According to N12, PbO2 in C2/m (at 6 GPa) has a V/N of 12.6 Å³ per atom. When PbO2 (P42/mnm) at ambient pressure is measured, the volume is 13.88 Å³/atom (diffraction).
According to HSE06, BSiSbN4 in R3 has a V/N of 14.5 Å³ per atom.